Computed values

At the hybrid DFT (HSE06) level, cubic Mn2IrAl (space group F-43m, No. 216) (remark: doubtful: it includes the strain energy of another functional's geometry) shows a formation energy from the elements of -0.52 eV/atom.

According to hybrid DFT (HSE06), the Nb_U defect in orthorhombic UO3 (uranium trioxide) (space group P2_12_12_1, No. 19) (site fraction 1/8) (remark: doubtful) has a theoretical largest eigenvalue gap in the neighborhood of the Fermi level of 2.231 eV. Experimentally, undoped UO3 (Pm-3m) has a band gap of 2.17 eV (experimental value quoted from Idriss).

According to mTASK, a (100) film of PtTe5 (~10 Å thick, outermost Te replaced by Se) has a work function φ of 5.27 eV.

According to DFT-LDA, the As_P defect (site 2 of 3) in alpha-zinc phosphide (site fraction 1/16) has a theoretical E_LUMO − E_HOMO of 0.102 eV.

According to DFT (r2SCAN), the neutral Va_Pt defect in a sheet of Ge2PtS2Te2 (35-atom host supercell) has an ionisation energy of 5.96 eV.

According to DFT (PBEsol), an orthorhombic In3Al2Sb5(100) slab (space group Imm2, No. 44) (4.5 Å thick film) has an electron affinity (EA) of 3.74 eV.

At the SevenNet-0 (machine-learned potential) level, the neutral Va_Cu defect in tetragonal PtCuAl6 (space group P4/mmm, No. 123) (pure-element reservoirs, 32-atom supercell) shows an energy of formation of 0.37 eV.

At the DFT-LDA level, the Sb_Ge defect in tetragonal FeAlGe (space group I4mm, No. 107) (site fraction 1/9) (remark: doubtful: it includes the strain energy of another functional's geometry) shows a substitution energy E_sub of 1.63 eV.

At the TASK level, the (010) surface of ZrPt4Pd (space group Cmcm) (5.9 Å film) shows a work function φ of 4.34 eV.

According to DFT (r2SCAN), a neutral Ta vacancy (next to 12 Fe, 1 Ga and 3 Nb) in Ta2NbFe8Ga (space group P3m1) (36-atom cell, from the pure elements) (remark: doubtful: it includes the strain energy of another functional's geometry) has an energy of formation of 3.27 eV.

At the hybrid DFT (HSE06) level, Pb2SeTe (space group P4/nmm) shows an a of 4.496 angstrom, a length of lattice vector c of 12.70 angstrom, a crystallographic density D_x of 8.037 g/cm3, a mean nearest-neighbor separation of 3.097 angstrom and a shortest interatomic distance of 3.063 angstrom.

According to optB88-vdW, orthorhombic Rb2CdSn (space group Cmcm, No. 63) has an atomic volume of 39.9 Å3/atom.

According to DFT (r2SCAN), a tetragonal ZrTiN2(001) slab (space group I4_1/amd, No. 141) (8.8 Å thick film) has a work function φ of 2.15 eV.

According to DFT (PBEsol), a tetragonal YRhPO(100) slab (space group P4/nmm, No. 129) (5.9 Å thick film) has a specific surface energy of 1.44 J m-2.

According to DFT (r2SCAN), a trigonal Rh3NiAl6(11-20) slab (space group P3m1, No. 156) (4.1 Å thick film) has a theoretical band gap E_g of 0.00 eV.

According to DFT (r2SCAN), a tetragonal Sr4SbTe2Cl(100) slab (space group I4/mmm, No. 139) (16.3 Å thick film) has an electron affinity (EA) of 2.33 eV.